Simulation summary

Sc2CSe [R-3m] | r²SCAN | electric field gradient Vzz at Se 5.14 ×10²¹ V/m² | EFG asymmetry (Se) 0.00
Ba7Ag(BO3)6 [P-1, triclinic] | r²SCAN | Nv at 300 K 3.3e+20 cm⁻³ | splitting between the top valence band and the next same-spin band 0.14 eV | energy spacing ΔE between the α- and β-spin valence-band tops 0.20 eV
Nd2(CO3)3 [I213, cubic] | r²SCAN | average Bader charge of Nd 2.35 e | average Bader charge of C 2.38 e | average Bader charge of O -1.31 e
Li2MoO3 [C2/m, monoclinic] | r2SCAN+U | occupation n_4d per Mo atom 3.8 | normalized first moment of the occupied Mo 4d projected density of states about the VBM -3.88 eV | occupation n_2p per O atom 5.1 | normalized first moment of the occupied O 2p projected density of states about the VBM -3.70 eV
Y2RhSbO7 [Imma] | r²SCAN | theoretical Eg (direct) 1.72 eV | theoretical fundamental gap including spin–orbit effects 1.36 eV
La2Sc2CSb2 [I4/mmm, tetragonal] | r²SCAN | net spin moment with SOC 1.22 μB per formula unit
TiPd2 [Immm, orthorhombic] | r²SCAN | C_abs/V of a small sphere in water (400–700 nm) 7.9 μm²/μm³ | C_abs/V of a small sphere in water (700–1350 nm) 5.4 μm²/μm³
Tl2UO2(TeO3)2 [P21/c, monoclinic] | r2SCAN+rVV10 | cell volume per atom 17.6 Å^3/atom [observed: volume = 18.07 Å³/atom (193 K, diffraction)]
Y2Sb [I4/mmm] | r2SCAN+rVV10 | electric field gradient Vzz at Sb 0.76 ×10²¹ V/m² | EFG asymmetry (Sb) 0.00 | absolute value of eQV_zz/h at the antimony nucleus 9.98 MHz | highest zero-field quadrupole resonance frequency of the Sb nuclei 2.99 MHz
Y12Fe6Ga [Im-3, cubic] | r²SCAN | shear modulus of elasticity 27.1 GPa | Young's modulus 69.7 GPa | Poisson's coefficient ν 0.29 | crystal density 5.22 g/cm^3 | bulk modulus −V(∂P/∂V) 54.0 GPa | universal anisotropy factor AU 0.08
Cr2Ni3Rh4 [C2/m, monoclinic] | r²SCAN | occupation n_3d per Cr atom 4.9 | Cr 3d-band center vs. EF (occupied states) -2.41 eV | occupation n_3d per Ni atom 8.7 | Ni 3d-band center vs. EF (occupied states) -2.19 eV | occupation n_4d per Rh atom 8.3 | Rh 4d-band center vs. EF (occupied states) -3.13 eV
C5H13NO7 [P21, monoclinic] | r2SCAN+rVV10 | occupation n_2p per C atom 2.4 | normalized first moment of the occupied C 2p projected density of states about the VBM -5.37 eV | occupation n_1s per H atom 0.5 | normalized first moment of the occupied H 1s projected density of states about the VBM -6.26 eV | occupation n_2p per O atom 4.8 | normalized first moment of the occupied O 2p projected density of states about the VBM -3.38 eV
Ba2AcNbO6 [R-3] | r²SCAN | electron effective mass mn* (density of states) 2.6 m_0 | effective density of states in the conduction band at 300 K 1.1e+20 cm⁻³ | CB1–CB2 separation 0.18 eV | hole mass 2.2 m_0 | density-of-states mass md* for holes 10 m_0 | Nv at 300 K 8.2e+20 cm⁻³
Y3RhCu2 [P-3m1, trigonal] | r²SCAN | ε2^inter(0.5 eV) 55 | ε2^inter(0.75 eV) 35 | ε2^inter(1 eV) 19 | ε2^inter(1.25 eV) 14 | ε2^inter(1.5 eV) 11 | ε2^inter(2 eV) 8.1
SrCoNiAs2 [I-4m2] | r²SCAN | hyperbolic window width 0.00 eV | average interband contribution to Im(ε) in the 800–2500 nm range 22
K2Cu5(OH)4Cl8·2H2O [Pc, monoclinic] | r²SCAN | bulk elastic modulus 24 GPa